[r2SCAN] monazite-type CaSO₄: volume = 11.9 Å³ per atom [measured: CaSO4 (Cmcm): volume 12.73 Å³/atom (diffraction)]
[r2SCAN] U₅N₄F in P-1, triclinic: volume = 14.9 Å³ per atom
[HSE06] BaAg4PbS4 in P-3m1: volume = 23.3 Å³ per atom
[r2SCAN+rVV10] Ti₂ScCuS₆ in P-31m, trigonal: volume = 18.0 Å³ per atom
[PBEsol] Pd₂NaO₄ in Pm, monoclinic: volume = 13.2 Å³ per atom
[r2SCAN] MoNbCo₂O₈ in P1, triclinic: volume = 12.1 Å³ per atom
[r2SCAN] Au₂BaH₈ in I4/mmm, tetragonal: volume = 15.0 Å³ per atom
[r2SCAN] CsNaCdO2 in P21/c: volume = 19.2 Å³ per atom
[PBE] LuSrCsCl₆ in P312, trigonal: volume = 38.9 Å³ per atom
[r2SCAN+rVV10] CsRuO3F3 in R3: volume = 16.4 Å³ per atom
[r2SCAN] TaNF in P6₃/mmc, hexagonal: volume = 12.0 Å³ per atom
[PBE] WC-type VN: volume = 8.6 Å³ per atom [measured: VN (Fm-3m): volume 8.77 Å³/atom (diffraction)]
[r2SCANh] Ba2CdAs2 in Cmc21: volume = 32.8 Å³ per atom [measured: volume 32.18 Å³/atom (150 K, diffraction)]
[r2SCAN+rVV10] Al₂CaS₄ in I-4, tetragonal: volume = 22.5 Å³ per atom
[r2SCAN+U] MoMgLa₂O₆ in P-1, triclinic: volume = 12.7 Å³ per atom
[PBEsol] AcRa₂SbO₆ in I4/m, tetragonal: volume = 17.0 Å³ per atom